Simulation summary

Zr3Ta6BC2 (C2/m) by HSE12s -> average volume per atom 16.5 A^3/atom
Zr2Ta2Cu (I4/mmm) by DFT (PBEsol) -> average volume per atom 18.2 A^3/atom
alpha-NaAlO2 (R-3m) by DFT (r2SCAN) -> average volume per atom 9.4 A^3/atom
Ti8Mo2NiPt (I4/mmm) by hybrid DFT (HSE06) -> average volume per atom 15.6 A^3/atom
AgCd2InS4 (I-42m) by r2SCAN+D3(BJ)-ATM -> average volume per atom 24.7 A^3/atom
BaBe2P2 (I4/mmm) by DFT (r2SCAN) -> average volume per atom 18.1 A^3/atom
WAg2Ni (P4/mmm) by PET-OMat-S (machine-learned potential) -> average volume per atom 15.6 A^3/atom
Au2CdZn (P4/mmm) by MACE-MPA-0 (machine-learned potential) -> average volume per atom 17.8 A^3/atom
MoPt4 (I4/m) by MACE-MPA-0 (machine-learned potential) -> average volume per atom 15.5 A^3/atom
monoclinic zinc tungsten oxide, +2.4% axial strain in the [001] direction by DFT (r2SCAN) -> average volume per atom 11.0 A^3/atom; vs measured: unstrained ZnWO4 (P2/c): volume 11.07 Å³/atom (293 K, diffraction)
GaAlB2P4 (Amm2), ε_biax = -2% in the (001) plane by DFT (r2SCAN) -> average volume per atom 15.3 A^3/atom
GaAl4As4Sb (Imm2) by GFN1-xTB (tight binding) -> average volume per atom 22.9 A^3/atom
Li2MgGeSe3S (P1) by DFT (PBEsol) -> average volume per atom 23.1 A^3/atom
Ba2AuAs (R3m) by MACE-MPA-0 (machine-learned potential) -> average volume per atom 38.8 A^3/atom
RuGe (Pm-3m) by DFT (PBEsol) -> average volume per atom 13.5 A^3/atom
Ba3Mg3Pd3Zn2Cd (Cm) by MACE-MPA-0 (machine-learned potential) -> average volume per atom 27.9 A^3/atom
B2Al4P3As3 (P3m1) by DFT (r2SCAN) -> average volume per atom 18.7 A^3/atom
Li2TlPO4 (I-42m) by hybrid DFT (HSE06) -> average volume per atom 12.6 A^3/atom
LaZn4Si3 (P4/mmm) by r2SCAN+SOC -> average volume per atom 17.9 A^3/atom
YAlGe (P-6m2) by r2SCAN+D3(BJ)-ATM -> average volume per atom 20.4 A^3/atom; vs measured: YAlGe (Cmcm): volume 20.31 Å³/atom (diffraction)
Sc2MnAuC (P4/mmm), pressurized to 4 GPa by MS-PBEl (remark: not the ground state) -> average volume per atom 15.8 A^3/atom
SrBrI (P4/nmm) by DFT (r2SCAN) -> average volume per atom 35.1 A^3/atom
Ag2S (disilver sulfide) (Cmcm) by DFT (r2SCAN) -> average volume per atom 20.4 A^3/atom; vs measured: Ag2S (P21/c): volume 18.95 Å³/atom (diffraction)
ScGe (scandium monogermanide) (P2_1/m) by DFT (r2SCAN) -> average volume per atom 19.1 A^3/atom